Calculated properties

Compound	Space group	Case	Functional	Remark	Result	observed
rock-salt lanthanum monoxide	#225	-	PBEsol	-	mean density of states in a window of roughly ±0.2 eV centred on E_F 0.487 states/eV per atom; mean carrier speed at the Fermi energy 7.209 10⁵ m/s	-
Co11Nb5	#99	-	MACE-MPA-0 (machine-learned potential)	-	stiffness matrix element C44 107.2 GPa; polycrystalline Poisson's ratio ν (Hill average) 0.338; isotropic aggregate V_P 5.863 km/s; isotropic aggregate V_S 2.902 km/s; Debye temperature derived from elastic moduli 414.6 K	-
Mn5Cu2Si4O14	#2	-	PBE+U	-	atomic volume 12.3 Å3/atom	-
face-centered cubic rhodium	-	-	PBEsol	-	stiffness matrix element C44 207.1 GPa	C44 = 184 GPa (fcc, 300 K)
LaSc2S4Br	P4/mmm	+3% shear strain between [001] and [100]	PBEsol	-	lowest zone-center optical phonon frequency (negative if imaginary) 18.68 cm⁻¹	-
TlMnF3	Pm-3m	on the lattice of KMnF3	PBE	-	polycrystalline Poisson's ratio ν (Hill average) 0.347; isotropic aggregate V_P 4.032 km/s; isotropic aggregate V_S 1.949 km/s; Debye temperature derived from elastic moduli 262.6 K	-
BiAg2	#191	-	PBE	-	formation enthalpy 0.14 eV atom⁻¹	-
ordered Sn0.5Ge0.25Si0.25O2	#82	-	HSE06	-	computed band gap 3.41 eV	-
Ti2SiGe	Pmmm	-	revTPSS	doubtful: it includes the strain energy of another functional's geometry	formation enthalpy -0.62 eV atom⁻¹	-
PbLi2NAs	#123	+1% equibiaxial strain in (001), other strain components zero	PBE	-	mean density of states in a window of roughly ±0.2 eV centred on E_F 0.599 states/eV per atom; strain energy 1.324 meV atom⁻¹; half-trace of the in-plane stress tensor (compression negative) 1.431 GPa	-
2H-CuInO2	P63/mmc	-	PBEsol	doubtful	stiffness matrix element C11 179.0 GPa; stiffness matrix element C12 77.99 GPa; polycrystalline Poisson's ratio ν (Hill average) 0.376; isotropic aggregate V_P 5.364 km/s	-
FeKSSe	#9	-	PBEsol	not the ground state	formation enthalpy -0.75 eV atom⁻¹	-
cubic cadmium selenide	#216	-	r2SCAN	without LO-TO splitting	highest optical phonon frequency at Γ 164 cm⁻¹	zone-centre TO phonon = 169 cm⁻¹ (zincblende, 300 K)
CoAl	Pm-3m	on the lattice of RhAl	PBEsol	doubtful	magnetization M 0.00 μB/atom	-
AlB2N2P	#8	-	rVV10	-	electron band mass 0.48 m_e	-
In2GaP3	Imm2	+1.6% uniaxial strain along [010]	PBEsol	-	lowest zone-center optical phonon frequency (negative if imaginary) 66.68 cm⁻¹	-
ordered In0.5Ga0.25Al0.25Sb0.25As0.75	#8	-	PBEsol	-	lattice parameter along the a axis 14.09 Å; cell length b 4.233 Å; c-axis lattice parameter 7.329 Å; density 5.193 g/cm^3; nearest-neighbor distance averaged over all atoms 2.546 Å; β (conventional cell) 100.1 degrees	-
ordered ZnSe0.5Te0.5	#156	-0.75% equibiaxial strain in (11-20)	PBE	-	ε_zz (z normal to the (11-20) plane) 0.589 %	-
Sn3HfO8	#12	+1.6% equibiaxial strain in (001)	PBEsol	-	computed smallest valence-to-conduction band gap at the same k-point 1.759 eV	-
MgGeZn2O4	#46	-	MACE-MPA-0 (machine-learned potential)	-	atomic volume 14.1 Å3/atom	-
GeSi2N4	#11	-	PBE	-	computed band gap 3.59 eV	-
lithium strontium orthosilicate (Li2SrSiO4)	#152	-	PBEsol	-	computed band gap 4.69 eV	-
silica (SiO2)	#181	uniaxial strain ε = +3% along [1-100]	Tersoff (force field)	-	strain energy 3.515 meV atom⁻¹; uniaxial stress (tension positive) 2.715 GPa	-
IrRu	#187	-1% equibiaxial strain in (0001)	RPBE	-	mean density of states in a window of roughly ±0.2 eV centred on E_F 0.871 states/eV per atom; mean carrier speed at the Fermi energy 5.668 10⁵ m/s	-
ordered Pd2Ge0.5Si0.5	#187	at a pressure of 2.5 GPa	LDA	-	mean density of states in a window of roughly ±0.2 eV centred on E_F 0.459 states/eV per atom	-
calcium sulfate (CaSO4)	#216	-	GW (G0W0 from PBEsol)	-	computed smallest valence-to-conduction band gap at the same k-point 8.128 eV	-
ordered Ge1.5Si1.5N4	#146	shear strain of +1.5% between the [0001] and [11-20] directions	PBEsol	-	computed smallest valence-to-conduction band gap at the same k-point 3.114 eV	-
cubic rubidium sulfide	-	-	PET-MAD-S 1.6 (machine-learned potential)	-	atomic volume 38.9 Å3/atom	volume = 37.31 Å³/atom (diffraction)
Al6NP3Sb2	#156	at a pressure of 3 GPa	r2SCAN	-	ΔV/V -3.612 %	-
ordered Ta0.5Nb0.5C	#174	-	PBEsol	-	mean density of states in a window of roughly ±0.4 eV centred on E_F 0.522 states/eV per atom	-
SnSi2C3	#186	-	PBEsol	-	electron band mass 0.55 m_e	-
Ti2NbHfO8	#35	-	PBEsol	-	atomic volume 11.2 Å3/atom	-